First-principles data

Calculations on YSe [Fm-3m] (on the lattice of YS) with DFT-r2SCAN yield a density of states at the Fermi level of 0.425 states/eV per atom and an avg. Fermi velocity v_F of 9.724 10⁵ m/s.

Calculations on Co4FePt3 [I4/mmm] with PW91 (remark: doubtful) yield a density of states at the Fermi level of 1.142 states/eV per atom and a DOS spin polarization near E_F of -71.74 %.

Calculations on YNbC2 [R-3m] with DFT-PBEsol yield a density of states at the Fermi level of 0.176 states/eV per atom and an avg. Fermi velocity v_F of 5.117 10⁵ m/s.

Calculations on MoO3 [Pm-3m] with DFT-PBEsol yield a density of states at the Fermi level of 0.173 states/eV per atom and an avg. Fermi velocity v_F of 1.967 10⁵ m/s.

Calculations on Pd3Cd3Sb2 [Pm] with WC yield a density of states at the Fermi level of 0.397 states/eV per atom.

Calculations on Ti4Al2CN [P-3m1] (at 7.5 GPa) with DFT-PBEsol yield a density of states at the Fermi level of 0.467 states/eV per atom.

With DFT (LDA), we obtain for Sn2PI [Pmc2_1] (-1.5% biaxial strain in the (100) plane) a density of states at the Fermi level of 0.244 states/eV per atom.

Calculations on Cs2HgBiF6 [Fm-3m] (at 1 GPa) with DFT-PBEsol yield a density of states at the Fermi level of 0.340 states/eV per atom.

With DFT-PBEsol, we obtain for TiVSi2 [Cmmm] a density of states at the Fermi level of 0.659 states/eV per atom and an avg. Fermi velocity v_F of 3.292 10⁵ m/s.

With DFT-PBEsol, we obtain for BiAuNAs [R3m] (at 3 GPa) a density of states at the Fermi level of 0.657 states/eV per atom and an avg. Fermi velocity v_F of 3.780 10⁵ m/s.

Calculations on Ni2AgSn [Fm-3m] with optB88-vdW yield a density of states at the Fermi level of 0.569 states/eV per atom and an avg. Fermi velocity v_F of 6.233 10⁵ m/s.

Calculations on TiSiTe2 [Pmm2] with DFT-r2SCAN yield a density of states at the Fermi level of 0.438 states/eV per atom.

With DFT (LDA), we obtain for ReTe2 [R3m] a density of states at the Fermi level of 0.829 states/eV per atom and an avg. Fermi velocity v_F of 2.431 10⁵ m/s.

With DFT-PBEsol, we obtain for MoP [P6_3/mmc] (+3% uniaxial strain along [1-100]) (remark: doubtful) a density of states at the Fermi level of 0.464 states/eV per atom.

Calculations on RhCo [P-6m2] with rVV10 yield a density of states at the Fermi level of 1.121 states/eV per atom, an avg. Fermi velocity v_F of 3.572 10⁵ m/s, a DOS spin polarization near E_F of -24.48 % and a maximum site-projected spin moment of 1.924 μB.

Calculations on SrFeO2 [P4/mmm] with DFT-r2SCAN yield a density of states at the Fermi level of 0.968 states/eV per atom, an avg. Fermi velocity v_F of 1.427 10⁵ m/s, a DOS spin polarization near E_F of -99.70 % and a maximum site-projected spin moment of 3.587 μB. In the lab, SrFeO2 (P4/mmm) shows an ordered moment of 3.6 μB (for Fe, at 10 K, by neutron diffraction, on a powder).

With PBE+D3(BJ), we obtain for AsVSe4 [P-6m2] (remark: doubtful) a density of states at the Fermi level of 0.288 states/eV per atom.

Calculations on Cs2CrCl4 [I4/mmm] (+2% biaxial strain in the (001) plane) with SCAN yield a density of states at the Fermi level of 0.099 states/eV per atom, a DOS spin polarization near E_F of 100 % and a maximum site-projected spin moment of 3.780 μB.

Calculations on VMoSe3S [P3m1] (at 3 GPa) with PBE+D3(BJ) yield a density of states at the Fermi level of 0.280 states/eV per atom, a DOS spin polarization near E_F of -21.99 % and a maximum site-projected spin moment of 0.682 μB.

Calculations on Co2ZrPt2 [I4/mmm] with AM05 yield a density of states at the Fermi level of 0.860 states/eV per atom, a DOS spin polarization near E_F of -50.90 % and a maximum site-projected spin moment of 1.595 μB.

Calculations on PdAuSn8 [C222] (at 8 GPa) with DFT-r2SCAN (remark: doubtful) yield a density of states at the Fermi level of 0.351 states/eV per atom.

With DFT (LDA), we obtain for Mn2AsBr [P3m1] (on the lattice of Mn2PBr) a density of states at the Fermi level of 0.941 states/eV per atom, an avg. Fermi velocity v_F of 1.895 10⁵ m/s, a DOS spin polarization near E_F of 66.16 % and a maximum site-projected spin moment of 1.048 μB.

Calculations on CuZnAlSb2 [Pmmm] with DFT-PBE yield a density of states at the Fermi level of 0.438 states/eV per atom.

With DFT-PBEsol, we obtain for ZrVC2 [P4/mmm] a density of states at the Fermi level of 0.478 states/eV per atom, an avg. Fermi velocity v_F of 4.044 10⁵ m/s, an arithmetic mean of the Voigt and Reuss shear moduli of 183.2 GPa, a VRH-averaged elastic modulus E of 444.6 GPa, a C11 of 489.7 GPa and a C12 of 171.4 GPa.